Hg$_{3}$GaAu$_{4}$Mg$_{4}$ (P$\bar{4}$3m) | HSE | mean atomic volume 22.2 Å³ per atom
Bi$_{3}$SbTe$_{4}$I$_{4}$ (P3m1) | LDA | mean atomic volume 35.7 Å³ per atom
SnSiC$_{3}$ (R$\bar{3}$m) | rVV10 | mean atomic volume 12.4 Å³ per atom
B1 cadmium sulfide | LDA | mean atomic volume 19.0 Å³ per atom [expt.: CdS (F-43m): volume = 24.81 Å³/atom (diffraction)]
MoAl (P63/mmc) | HSE | mean atomic volume 15.3 Å³ per atom
Pd$_{5}$Ti$_{3}$ (P4/mmm), -1.5% biaxial strain in the (001) plane | GGA-PBEsol | mean atomic volume 14.8 Å³ per atom
CdAu$_{2}$SiTe$_{4}$ (I$\bar{4}$2m) | BEEF-vdW | mean atomic volume 32.7 Å³ per atom
niobium monosulfide (P$\bar{6}$m2), +2% biaxial strain in the (10-10) plane | GGA-PBEsol | mean atomic volume 15.5 Å³ per atom [expt.: unstrained NbS (P-6m2): volume = 15.55 Å³/atom (diffraction)]
CoMoCr$_{2}$ (Fm$\bar{3}$m) | MACE-MPA-0 (machine-learned potential) | mean atomic volume 12.7 Å³ per atom
Hf$_{2}$GeN$_{4}$ (I$\bar{4}$2d), +1.2% uniaxial strain along [001] | r2SCAN+D3(BJ)-ATM+SOC | mean atomic volume 12.7 Å³ per atom
MgI2 (R-3m) | rVV10 | mean atomic volume 34.9 Å³ per atom [expt.: MgI2 (P-3m1): volume = 34.18 Å³/atom (150 K, diffraction)]
In$_{5}$AsSb$_{4}$ (I$\bar{4}$) | r2SCAN+rVV10 | mean atomic volume 33.2 Å³ per atom
Y6AgAu3In2 (I4mm) | GGA-PBEsol | mean atomic volume 23.5 Å³ per atom
NiFeLa$_{2}$O$_{6}$ (R$\bar{3}$) | mBEEF | mean atomic volume 11.5 Å³ per atom
In$_{2}$Rh (I4/mcm) | optB88-vdW | mean atomic volume 20.8 Å³ per atom
Nb2Ni (I4/mcm) | r2SCAN+rVV10 | mean atomic volume 15.5 Å³ per atom
AlW$_{2}$Mo$_{3}$ (P4/mmm) | HISS | mean atomic volume 15.3 Å³ per atom
LaCaS$_{2}$F (P4/nmm) | r²SCAN | mean atomic volume 22.9 Å³ per atom
Hg$_{3}$Mg$_{2}$S$_{4}$Se (R3m) | r²SCAN | mean atomic volume 25.3 Å³ per atom
Ga3SeS (P2/m) | r²SCAN | mean atomic volume 20.2 Å³ per atom
iron diboride (Pmmn) | PET-OMat-S (machine-learned potential) | mean atomic volume 7.6 Å³ per atom [expt.: FeB2 (P6/mmm): volume = 8.12 Å³/atom (diffraction)]
In$_{4}$As$_{2}$PSb (I$\bar{4}$) | PBEsol+D3 | mean atomic volume 28.2 Å³ per atom
LaTiPt2Zn (I-4m2), +1.5% biaxial strain in the (100) plane | GGA-PBEsol | mean atomic volume 19.4 Å³ per atom
TiGa$_{3}$AlO$_{8}$ (Cm) | r²SCAN | mean atomic volume 10.9 Å³ per atom